DFT results

| formula | symmetry | system | theory | remark | result | experiment |
|---|---|---|---|---|---|---|
| AlB2 | P6/mmm | - | LDA | - | lowest ω<sub>opt</sub>(Γ) (< 0 if imaginary) 301.2 cm-1 | - |
| τ-manganese aluminum | P4/mmm | -1% uniaxial strain parallel to [100] | HISS | doubtful | lowest ω<sub>opt</sub>(Γ) (< 0 if imaginary) 221.2 cm-1 | - |
| PbS (lead sulfide) | P2<sub>1</sub>/m | - | r2SCAN | - | volume per atom 30.3 Å³ per atom | PbS (Fm-3m): volume = 25.91 Å³/atom (150 K, diffraction) |
| Zn5Se2Te3 | R3m | - | PBEsol | doubtful | ε<sub>∞</sub> (isotropic average) 8.689; directionally averaged long-wavelength refractive index 2.948 | - |
| CsSbO2 | C2/c | - | DD-RSH-CAM | - | calculated energy band gap 4.49 eV | - |
| hexagonal molybdenum ditelluride | - | -0.5% uniaxial strain parallel to [0001] | r2SCAN+rVV10 | - | strain averaged over the two transverse directions 0.042 % | - |
| Y<sub>3</sub>Co<sub>2</sub>Ga | P4/mmm | - | HSE03 | - | lowest ω<sub>opt</sub>(Γ) (< 0 if imaginary) 83.21 cm-1 | - |
| layered perovskite strontium pyroniobate | Cmc2<sub>1</sub> | - | BEEF-vdW | doubtful: it includes the strain energy of another functional's geometry | formation energy per atom -3.02 eV atom⁻¹ | - |
| In<sub>3</sub>GaSe<sub>3</sub>S | Cm | - | SevenNet-0+D3(BJ) (machine-learned potential) | without LO-TO splitting | highest-frequency Γ mode without LO–TO splitting 268 cm-1 | - |
| BaSrZn2SiAl | P3m1 | - | PET-MAD-S 1.6 (machine-learned potential) | - | formation energy per atom -0.35 eV atom⁻¹ | - |
| SrNiCl<sub>6</sub> | R-3m | - | LDA | - | calculated energy band gap 0.00 eV | - |
| Ba<sub>2</sub>In<sub>2</sub>O<sub>5</sub> (barium indate) | P4/mmm | using the Ba<sub>2</sub>Sc<sub>2</sub>O<sub>5</sub> cell parameters | r2SCAN | - | mean nearest-neighbor separation 2.244 Å; mean distance between the indium site and the 5 closest atoms 2.087 Å | - |
| CaAgYZn | P4mm | - | PET-OMat-S (machine-learned potential) | without LO-TO splitting | highest-frequency Γ mode without LO–TO splitting 174 cm-1 | - |
| ScHfAg<sub>4</sub> | P4/mmm | - | PET-MAD-S 1.6 (machine-learned potential) | - | formation energy per atom -0.15 eV atom⁻¹ | - |
| Sc<sub>2</sub>AlInO<sub>6</sub> | P2<sub>1</sub>/c | - | MGGAC | - | calculated energy band gap 5.36 eV | - |
| RbMgSb | P4/nmm | - | r2SCAN | - | theoretical density 3.749 g/cm^3; mean nearest-neighbor separation 3.199 Å; cell parameter a 4.892 Å; cell parameter along the c axis 8.571 Å; mean distance between the rubidium site and the 13 closest atoms 3.966 Å | - |
| calcite CaCO3 | R-3c | at 5 GPa | LDA | - | calculated energy band gap 5.04 eV | - |
| zinc-blende CdTe | F-43m | +1% uniaxial strain along [111], other dimensions held | r2SCAN | - | mean nearest-neighbor separation 2.848 Å; minimum first-shell distance around Cd 2.848 Å; distance from Cd to its farthest first-shell neighbor 2.854 Å | - |
| BiSeCl | P3m1 | - | rVV10 | without LO-TO splitting | highest-frequency Γ mode without LO–TO splitting 182 cm-1 | - |
| InSbS3 | Cmc21 | on the lattice of InSbSe3 | LDA | - | calculated energy band gap 0.45 eV | - |
| KNa2Au3SbP | R3m | - | LDA | - | elastic constant C<sub>44</sub> 18.90 GPa; ν<sub>VRH</sub> 0.309; v<sub>L</sub> (polycrystal) 2.838 km/s; polycrystalline shear wave velocity 1.492 km/s; θ<sub>D</sub> from elastic constants 174.7 K | - |
| NaMgRhH6 | F-43m | - | PBEsol | - | K<sub>0</sub> 53 GPa | - |
| RbZn<sub>2</sub>BO<sub>3</sub>Br<sub>2</sub> | R32 | - | PBEsol | - | lowest ω<sub>opt</sub>(Γ) (< 0 if imaginary) 32.94 cm-1; ε<sub>∞</sub> (isotropic average) 2.716; directionally averaged long-wavelength refractive index 1.648 | - |
| stannite SnHgCu2Te4 | - | +2.25% biaxial strain parallel to (001) | r2SCAN | - | lowest ω<sub>opt</sub>(Γ) (< 0 if imaginary) 36.43 cm-1 | - |
| HfTiPd<sub>2</sub>W<sub>2</sub> | Imm2 | +1.5% uniaxial strain parallel to [010] | r2SCAN | - | volume per atom 17.1 Å³ per atom | - |
| CsKPdCl<sub>4</sub> | Pmmm | +3% (001) biaxial strain, out-of-plane dimension fixed | PET-MAD-S 1.6 (machine-learned potential) | - | elastic strain energy 5.534 meV atom⁻¹; average of the two in-plane principal stresses (tension taken as positive) 0.820 GPa | - |
| Cs<sub>4</sub>HCl<sub>2</sub>Br | P2/m | - | r2SCAN+D4 | without LO-TO splitting | highest-frequency Γ mode without LO–TO splitting 431 cm-1 | - |
| CsPbSb | P6<sub>3</sub>mc | - | PET-MAD-S 1.6+D3(BJ) (machine-learned potential) | - | lowest ω<sub>opt</sub>(Γ) (< 0 if imaginary) 29.67 cm-1; average lattice thermal conductivity at 300 K 1.253 W/m-K; phonon thermal conductivity perpendicular to the c-axis at 300 K 1.231 W/m-K; κ<sub>ph</sub> ∥ c at 300 K 1.297 W/m-K; orientation-averaged phonon thermal conductivity at 300 K for isotopically pure material 1.254 W/m-K | - |
| PbHgSeTe | P-6m2 | - | optB88-vdW | - | formation energy per atom -0.14 eV atom⁻¹ | - |
| Mg<sub>3</sub>BeS<sub>2</sub>Se<sub>2</sub> | R3m | - | PBEsol | - | m<sub>e</sub>* 0.24 m₀ | - |
| Hf2AlN | C2/m | - | HSE06 | - | volume per atom 15.7 Å³ per atom | - |
| delafossite AgAlO2 | R-3m | -2.25% uniaxial strain along [1-100], other dimensions held | WC | - | calculated direct gap E<sub>g</sub>,dir 2.763 eV | - |